{"compound": "tetragonal Cd1 O1", "space_group": "P4/nmm, No. 129", "method": "rev-vdW-DF2", "remark": "without LO-TO splitting", "maximum zone-center phonon frequency (no LO-TO splitting) [cm^-1]": 445, "measured": "Cd1 O1 (rocksalt, Fm-3m): highest zone-centre phonon 262 cm⁻¹ (infrared measurements)"}